DFT results

At the PET-OMat-S+D3(BJ) (machine-learned potential) level, In12P6As3BiSb2 [P1] shows a cell volume per atom of 29 Å³ per atom.
According to vdW-DF-cx, monoclinic In₃Li₅O₄ [C2/m, monoclinic] has a density of electronic states g(E) within roughly 0.4 eV on either side of the Fermi level of 0.185 states/eV per atom.
At the DFT (r2SCAN) level, Mg2Cd2SSeTe2 [Pmm2] (+1% biaxial strain in the (001) plane) shows a CBM effective mass of 0.18 m0.
According to SCAN, Ga2TeS [P4/mmm] (at 4 GPa) has a computed VBM–CBM gap of 0.0 eV.
At the DFT (r2SCAN) level, rhombohedral Ge₇SeTe₆ [R3, rhombohedral] (-2.4% biaxial strain in the (0001) plane) shows an E_strained − E_unstrained of 8.766 meV per atom and an average of the two in-plane principal stresses (tension taken as positive) of -2.057 GPa.
At the PET-OMat-S (machine-learned potential) level, cubic GdCo₂ [F4̄3m, cubic] shows a cell volume per atom of 15 Å³ per atom.
At the PET-OMat-S (machine-learned potential) level, orthorhombic HfV₃Si₈ [Amm2, orthorhombic] (-1.5% uniaxial strain along [001]) shows a cell volume per atom of 14 Å³ per atom.
According to DFT-PBE, trigonal PbZnS₂ [P3m1, trigonal] (on the lattice of HgZnS2) has a computed VBM–CBM gap of 0.5 eV.
At the PET-OMat-S (machine-learned potential) level, Ta2NS [Amm2] (remark: without LO-TO splitting) shows a highest optical phonon frequency at Γ of 654 cm-1.
According to AM05, Cs2Ge2Cl5Br [Cmmm] has a CBM effective mass of 0.11 m0.
According to B3LYP, tetragonal SnZn₄S₅ [I4̄m2, tetragonal] has a computed direct gap Eg,dir of 2.511 eV.
At the DFT-PBEsol level, orthorhombic BST50 (BaSrTi₂O₆) [Amm2, orthorhombic] (+2.4% biaxial strain in the (001) plane) shows a cell volume per atom of 13 Å³ per atom.
At the PBE+SOC level, δ-niobium mononitride shows a density of electronic states g(E) within roughly 0.2 eV on either side of the Fermi level of 0.437 states/eV per atom and an avg. Fermi velocity vF of 8.849 10⁵ m/s.
According to DFT (LDA), monoclinic manganese phosphorus trisulfide (MnPS₃) [C2/m, monoclinic] (-4.5% uniaxial strain along [100]) has a max. atomic spin moment ms of 3.946 Bohr magnetons. Experiment gives unstrained MnPS3 (monoclinic layered, antiferromagnetic, C2/m) an ordered moment of 4.43 μB (for Mn, neutron powder diffraction).
At the DFT-PBEsol level, a 2D slab of HgZnBr₄ shows a computed VBM–CBM gap of 2.0 eV.
At the DFT (r2SCAN) level, tetragonal Ta₂Zr₂CN₃ [P4/mmm, tetragonal] (at 8 GPa) shows a density of electronic states g(E) within roughly 0.2 eV on either side of the Fermi level of 0.344 states/eV per atom.
At the RPBE level, cubic SrF2 [Fm-3m] shows a VRH shear modulus G of 28.50 GPa, an isotropic Young's modulus in the Voigt–Reuss–Hill (VRH) scheme of 73.01 GPa, a single-crystal elastic constant C11 of 104.7 GPa, a single-crystal elastic constant C12 of 30.95 GPa and a single-crystal elastic constant C44 of 23.96 GPa. In experiments on it, the shear modulus is 34.9 GPa (260 K, Hill average of single-crystal elastic constants), the Young's modulus is 85 GPa (single crystal), the C11 is 123.5 GPa (fluorite, single crystal, 300 K, ultrasonic), the C12 is 43.05 GPa (fluorite, single crystal, 300 K, ultrasonic) and the C44 is 31.28 GPa (fluorite, single crystal, 300 K, ultrasonic).
At the revPBE level, trigonal Tl₉Sb₂AsS₉ [P3m1, trigonal] (+1% biaxial strain in the (11-20) plane) shows a computed direct gap Eg,dir of 1.599 eV.
At the DFT (r2SCAN) level, rhombohedral Ni₃Cu₃Sn₂ [R3m, rhombohedral] (at 3 GPa) shows a density of electronic states g(E) within roughly 0.2 eV on either side of the Fermi level of 0.425 states/eV per atom.
According to DFT-PBEsol, wurtzite AlN [P63mc] (-1% biaxial strain in the (10-10) plane) has an orientationally averaged effective hole mass (harmonic average) of 0.639 m0.
According to PW91, a sheet of LaCl3 has a valence band maximum below the vacuum level of 8.2 eV.
At the DFT-PBEsol level, hexagonal LaPd₂Al₃ [P6/mmm, hexagonal] shows a ΔHf of -0.8 eV per atom.
According to DFT-PBE, SrCu2O2 [I41/amd] (+1% biaxial strain in the (001) plane) has a lattice parameter a of 5.600 angstrom, a c lattice constant of 9.817 angstrom, a density of 5.323 g/cm³, an avg. NN distance rNN of 1.982 angstrom, a distance from copper to the closest atom in its first coordination shell of 1.866 angstrom and a longest Cu–neighbour distance in the first coordination sphere of 1.866 angstrom. As measured, unstrained SrCu2O2 (I41/amd) has a = 5.48 Å (single crystal, X-ray diffraction) and a density of 5.51 g/cm³ (single crystal, direct density measurement).
According to DFT-PBE, monoclinic NaCu₃F₇ [C2/c, monoclinic] (remark: doubtful) has a magnetization M of 0.1 μ_B/atom.
According to DFT-PBE, MgAg4Cd2Sn [R-3m] (-1.5% uniaxial strain along [0001]) has a lattice parameter a of 4.821 angstrom, a c lattice constant of 23.68 angstrom, a density of 8.355 g/cm³, an avg. NN distance rNN of 2.870 angstrom, a distance from tin to the closest atom in its first coordination shell of 2.982 angstrom and a longest Sn–neighbour distance in the first coordination sphere of 2.986 angstrom.
At the SCAN level, TiNbO4 [P-4m2] shows a density of electronic states g(E) within roughly 0.2 eV on either side of the Fermi level of 0.542 states/eV per atom, a spin polarization ratio near the Fermi energy of 98.27 % and a max. atomic spin moment ms of 0.530 Bohr magnetons.
According to BLYP, tetragonal PZT 50/50 (Pb₂ZrTiO₆) [I4mm, tetragonal] (+2% uniaxial strain along [100], other dimensions held) has a computed direct gap Eg,dir of 2.702 eV.
At the MACE-MPA-0 (machine-learned potential) level, cubic Li₃Ge [Fm3̄m, cubic] shows a cell volume per atom of 15 Å³ per atom.
At the DFT (r2SCAN) level, monoclinic GaAlSe₃ [C2/m, monoclinic] shows a density of 4.954 g/cm³, an avg. NN distance rNN of 2.433 angstrom, a lattice parameter a of 16.30 angstrom, a b-axis lattice constant of 3.814 angstrom, a c lattice constant of 7.377 angstrom and a β (conventional cell) of 102.7 °.
According to DFT-PBE, cubic Cd₃ZnSe₄ [P4̄3m, cubic] has a cell volume per atom of 28 Å³ per atom.
According to PET-OMat-S+D3(BJ) (machine-learned potential), trigonal Mg₂STe [P3m1, trigonal] has a bulk elastic modulus of 45 GPa.
According to DFT (LDA), monoclinic ZrTi₃Si₄ [Pm, monoclinic] (+1.2% biaxial strain in the (001) plane) has a density of electronic states g(E) within roughly 0.2 eV on either side of the Fermi level of 0.311 states/eV per atom.